DFT results

| formula | symmetry | system | method | remark | bulk elastic modulus [GPa] | observed |
|---|---|---|---|---|---|---|
| ZrMo2 Laves phase | - | - | HSEsol | - | 217 | bulk modulus = 200.4 GPa |
| bütschliite K2Ca(CO3)2 | - | - | r²SCAN0, Reuss's bound, as under hydrostatic pressure | - | 50 | bulk modulus = 48.8 GPa (single crystal, 298 K, single-crystal synchrotron XRD in helium to 6 GPa) |
| CuAs2O4 | P42/mbc | - | PBE0 | - | 24 | - |
| fluorite CdF2 | Fm-3m | - | DFT-r2SCAN | - | 114 | bulk modulus = 105.4 GPa (fluorite, 295 K, adiabatic, ultrasonic pulse) |
| sphene (calcium titanium silicate) | C2/c, No. 15 | - | DFT-PBE | - | 121 | bulk modulus = 131.4 GPa (titanite A2/a, isothermal, high-pressure A2/a phase, fit to data above 3.6 GPa, K' fixed at 4, high-pressure X-ray diffraction) |
| magnesite (magnesium carbonate) | - | - | RPBE, Reuss's bound, as under hydrostatic pressure | - | 88 | bulk modulus = 103 GPa (magnesite, powder, K0' = 4, high-pressure X-ray diffraction) |
| tungsten tetraboride | P6_3/mmc, No. 194 | - | PET-OMat, Reuss's bound at 300 K, on a structure that the potential relaxed and DFT didn't | - | 262 | WB4 (hexagonal hP10, P63/mmc): bulk modulus = 262.5 GPa (single crystal, 295 K, single-crystal X-ray diffraction under pressure to 54 GPa) |
| NaBrO3 | P213 | - | r²SCANh | - | 33 | bulk modulus = 29.71 GPa (cubic, single crystal, 300 K, Hill average of single-crystal constants, adiabatic, ultrasonic pulse) |
| cesium-I | - | - | DFT-r2SCAN | - | 2 | bulk modulus = 2 GPa (298 K, isothermal) |
| cubic perovskite cesium lead chloride | - | - | DFT (LDA) | - | 30 | bulk modulus = 20.5 GPa (cubic perovskite, single crystal, 323 K, adiabatic, Hill average from single-crystal elastic constants, ultrasonic pulse) |
| Cu3SbSe4 | I-42m | - | DFT-r2SCAN | - | 65 | - |
| skutterudite cobalt triphosphide | - | - | rev-vdW-DF2 | - | 152 | bulk modulus = 152 GPa (skutterudite) |
| zinc-blende indium phosphide | - | geometry optimized at the r²SCAN+rVV10 level | AFQMC, under hydrostatic pressure | in a supercell of 8 atoms, carried to the infinite crystal by the RPA | 72 | bulk modulus = 71 GPa (from measured elastic constants) |
| perovskite YTiO3 | Pnma | - | DFT-r2SCAN | - | 194 | bulk modulus = 163 GPa (orthorhombic perovskite (GdFeO3 type), 295 K, synchrotron powder XRD in diamond-anvil cell) |
| Cr2O3 | R-3c | - | PBE0 | - | 240 | bulk modulus = 234 GPa (eskolaite, single crystal, 298 K, adiabatic) |
| wulfenite (lead molybdate) | - | - | r²SCANh | - | 77 | bulk modulus = 64 GPa (scheelite, single crystal, single-crystal x-ray diffraction up to 4 GPa) |